scandium vanadium oxide Sc2V3O8 in C2/m, #12, (100) facet, 5.0 Å thin film by HSE06 => calculated band gap 0.79 eV
intermetallic Sc2Cu2Bi in P4/mbm, #127 by r2SCAN => density of states within about 0.2 eV of the Fermi energy 0.376 states/eV per atom
CsAcSSe in R3m, #160, (11-20) facet, 6.7 Å thin film by HSE06 => calculated direct band gap 2.723 eV
Mg6STeSe4 in C2/m by PBEsol (remark: doubtful) => effective mass of electrons 0.28 mₑ
magnesium beryllium nickel oxide Mg5BeNiO8 in Immm, #71 by HSE12 => transverse elastic wave velocity in the polycrystal 5.232 km s⁻¹, Debye temperature ΘD from the average sound velocity 828.6 K
Sc10Ge4N3 in I4/mmm, #139, neutral nitrogen vacancy defect (site 1 of 2), 34-atom simulation cell, with respect to the elemental phases by r²SCAN+D3(BJ) => formation energy 5.04 eV
Pt9CuSn2 in P4/mmm, Au substituting for Pt (site 4 of 4), 1 in 18 by PBEsol => density of states within about 0.4 eV of the Fermi energy 0.710 states/eV per atom
intermetallic Mn2CoZn in P4mm, #99, (110) facet, 4.0 Å thin film by v2-sregTM => electron work function 4.58 eV
Na2Te2O7 in Imma, #74, substitutional magnesium impurity at the sodium site (site 1 of 2), substitution level 1/8 by r2SCAN => ΔE_sub -1.37 eV
BaMgAu2Zn, (100) film, about 9 Å thick, with Pd for the outermost Au by r2SCAN => electron work function 3.24 eV
Hf2Zr3C2N3 in Cm, #8, neutral zirconium on the hafnium site (next to 6 N), 30-atom supercell by r²SCAN+SOC => density of states within about 0.4 eV of the Fermi energy 0.223 states/eV per atom
zirconium titanium molybdenum nitride Zr2TiMo3N6 in P312, #149, neutral zirconium on the molybdenum site (site 1 of 3), 36-atom supercell by OFR2 => density of states within about 0.4 eV of the Fermi energy 0.334 states/eV per atom
LaBi2O4I in P4/mmm, #123, neutral iodine on the bismuth site, 32-atom simulation cell, with respect to the elemental phases by rVV10 (remark: doubtful: it includes the strain energy of another functional's geometry) => formation energy 2.86 eV
intermetallic Ti5In in Amm2, #38, (010) facet, 7.3 Å thin film by PBEsol => density of states within about 0.2 eV of the Fermi energy 1.491 states/eV per atom
tellurium in P2_12_12_1, #19, (010) facet, 17.0 Å thin film by HSE06 (remark: doubtful) => calculated direct band gap 1.097 eV; vs lab value: bulk Te (P3221): band gap = 0.33 eV
TaTi5C4Si2 in P-3m1, Hf substituting for Ti (site 1 of 3), 1 in 20 by SevenNet-0 (machine-learned potential) => ΔE_sub -0.10 eV
intermetallic Pd13Ag3 in Amm2, #38, neutral palladium vacancy defect (site 4 of 7), 32-atom supercell by PBEsol => density of states within about 0.4 eV of the Fermi energy 1.331 states/eV per atom
zirconium vanadium palladium nitride Zr2VPdN in P4/mmm, #123, substitutional carbon impurity at the nitrogen site, substitution level 1/6 by r2SCAN (remark: doubtful: differences from other cells or methods may come from unequal k-meshes, smearings or other settings) => maximum local spin moment 1.108 μB
α-lithium nitridovanadate, neutral lithium vacancy defect (next to 5 Li, 4 N and 1 V), 48-atom simulation cell, with respect to the elemental phases by r2SCAN => formation energy 2.83 eV
Mg2Hg4S2Te3Se in P1, #1 by PBEsol => bulk modulus K 45 GPa
intermetallic NiAu5In4 in C2/m, #12 by r2SCAN => length of lattice vector a 18.77 Å, cell length b 4.030 Å, cell parameter along the c axis 5.458 Å, ρ_calc 12.24 g/cm3, ⟨dNN⟩ 2.690 Å, conventional-cell β 99.24 °
Ba2MnB2O6 in C2/m by r²SCAN+rVV10 (remark: not the ground state) => net magnetic moment μ 0.45 μB per atom
Nb2Rh3Zn in P4/mmm, (110) surface, 8.1 Å film by HISS => electron work function 4.56 eV
zirconium aluminum arsenide Zr6AlAs2 in P-62m, #189, (10-10) facet, 19.0 Å thin film by r2SCAN => density of states within about 0.2 eV of the Fermi energy 0.690 states/eV per atom
tungsten ruthenium germanide WRuGe2 in Fm-3m, #225 by r2SCAN => density of states within about 0.2 eV of the Fermi energy 1.133 states/eV per atom, mean Fermi speed 3.557 10⁵ m/s
magnesium silver chloride MgAgCl3 in P2_1/m, #11, (001) facet, 17.7 Å thin film by HSE06 => electron affinity χ 3.38 eV
tantalum niobium vanadium oxide Ta2NbVO10 in Amm2, #38, substitutional titanium impurity at the tantalum site (site 1 of 2), substitution level 1/4 by OFR2 (remark: doubtful: it includes the strain energy of another functional's geometry) => ΔE_sub 1.65 eV
bismuth gallium oxide BiGaO3 in P2_1/c, #14, substitutional magnesium impurity at the gallium site, substitution level 1/8 by SOGGA => calculated max. energy gap near EF 2.714 eV, calculated gap between the highest occupied and lowest unoccupied levels 0.256 eV
intermetallic CaCuSn in Pnma, #62, neutral tin on the calcium site, 24-atom supercell by PBEsol => density of states within about 0.4 eV of the Fermi energy 0.434 states/eV per atom
intermetallic MgFe4Sn6 in I-42m, #121, (001) facet, 9.5 Å thin film by HSE06 (remark: doubtful) => degree of spin polarisation around EF -6.26 %
zinc(II) selenide in P4/nmm, #129 by r²SCAN+rVV10 => length of lattice vector a 4.071 Å, cell parameter along the c axis 5.374 Å, ρ_calc 5.384 g/cm3, ⟨dNN⟩ 2.503 Å, Se–neighbour distance averaged over the 4 closest atoms 2.503 Å; vs lab value: ZnSe (zincblende, F-43m): density = 5.27 g/cm³
lanthanum platinum arsenide LaPtAs in P6_3/mmc, #194, substitutional zinc impurity at the arsenic site, substitution level 1/12 by r²SCAN+rVV10 => ΔE_sub 1.93 eV